Calculated properties

As measured, unstrained WSnO4 (Pnna) has a volume of 13.65 Å³/atom (diffraction). Within HSE06, orthorhombic WSnO₄ (+1% biaxial strain parallel to (001)) is found to have a mean atomic volume of 14.0 A^3/atom. O6 Os2 Sr1 (P3̄1m, No. 162) was studied in PBEsol, where its B_0 equals 100 GPa. F4 H4 Mg1 Sr1 Zn2 (Cmmm, No. 65) was studied in PBEsol, where its heat of formation equals -1.51 eV/atom. Au1 Ni1 Pd1 Sn2 (P3m1, No. 156) was studied in optB86b-vdW, where its mean atomic volume equals 18.5 A^3/atom. Within LDA, AlB2-type YB₂ is found to have a heat of formation of -0.64 eV/atom. ordered CaSn₀.₅Ge₀.₅Cl₄ (P1̄, No. 2) was studied in r²SCAN+rVV10, where its heat of formation equals -1.89 eV/atom. K2NiF4-type Rb₂MgF₄ (I4/mmm, No. 139) (+1% strain applied along the [100] axis) was studied in PBEsol, where its calculated minimum direct band gap equals 6.532 eV. In the lab, InN (F-43m) shows a highest zone-centre phonon of 457 cm⁻¹ (film, Raman scattering). rocksalt InN (Fm3̄m, No. 225) (-2.4% biaxial strain parallel to (110)) was studied in optB88-vdW (remark: without LO-TO splitting), where its highest optical phonon frequency at Γ equals 325 cm^-1.